* calcite-type ScBO3 (R-3c), temperature: 300: Boltzmann equation in r2SCAN BTE-calculated mean phonon thermal conductivity κ_ph at 300 K using the r²SCAN functional 17.91 W/m·K, lattice thermal conductivity along the least conductive direction at 300 K (r2SCAN) 17.1 W/m·K, κ_ph anisotropy ratio (max/min, 300 K, r2SCAN-BTE) 1.07, average phonon broadening relative to mode frequency at 300 K from the BTE with the r2SCAN functional 1.09 %, off-diagonal fraction κ_OD/κ_L at 300 K (BTE, r2SCAN) 2.30 %; vs measured: thermal conductivity = 23 W/(m K) (along c, 300 K, absolute steady-state longitudinal heat flow)